DFT results

We ran DFT-HSE06 on the neutral point defect Rb_i in tetragonal PtRb3O4 (space group I4/mmm) (32 atoms per supercell) and found that its density of states within about 0.4 eV of the Fermi level is 0.465 states/eV per atom.

We ran DFT-HSE06 on a (110)-oriented surface of tetragonal ordered Ta0.2Nb0.8Ru (space group P4/m) (10.1 Å thick film) and found that its work function is 4.00 eV.

When the point defect Cr_Y in triclinic Y2C3N6 (space group P-1) (1 out of 6) is calculated with DFT-PBEsol, the net spin moment of the cell is 2.999 μB and the largest spin moment on one atom is 2.788 μB.

We ran r2SCAN+SOC on I substituting for Te in Sc4CuTe (space group P21/m) (1 in 4) (remark: doubtful: it includes the strain energy of another functional's geometry) and found that its substitution energy is 1.31 eV.

We ran DFT-HSE06 on Si substituting for B in Ca2BN2F (space group Pnma) (1 in 8) and found that its lattice constant a is 9.208 Å, its lattice constant b is 3.669 Å, its lattice constant c is 10.12 Å, its mean distance from the doped site to its 2 nearest neighbours is 1.619 Å and its change in volume per atom is 2.119 %.

When the point defect Se_F in tetragonal CuSrSF (space group P4/nmm) (1 out of 8) is calculated with SCAN+rVV10, the computed widest gap near the Fermi level is 1.871 eV and the computed gap between filled and empty levels is 0.000 eV. When undoped CuSrSF (P4/nmm) is measured, the band gap is 3.1 eV.

We ran DFT-r2SCAN on trigonal BiSnAu (space group P3m1) (remark: doubtful: it includes the strain energy of another functional's geometry) and found that its energy of formation is -0.01 eV/atom.

We ran DFT-r2SCAN on a (001)-oriented surface of orthorhombic InZn5Zr6 (space group Immm) (19.6 Å thick film) and found that its computed band gap is 0.00 eV.

When the point defect Br_Cl (site 2 of 2) in rhombohedral InKCl3 (space group R3) (8.33% Br-doped) is calculated with PBE0, the computed widest gap near the Fermi level is 3.877 eV and the computed gap between filled and empty levels is 3.877 eV.

We ran DFT-HSE06 on orthorhombic W4TaTi (space group Cmmm) and found that its density of states within about 0.4 eV of the Fermi level is 0.588 states/eV per atom.

We ran PET-OMat-S (machine-learned potential) on the point defect Sb_N (site 2 of 2) in wurtzite-derived ZnSiN2 (1 out of 16) and found that its substitution energy is 6.55 eV.

When the neutral point defect Va_S (2-fold site) in monoclinic AlGaS2Se (space group Cm) (30-atom supercell, referenced to the pure elements) is calculated with DFT-HSE06 (remark: doubtful: it includes the strain energy of another functional's geometry), the defect formation energy is 2.02 eV.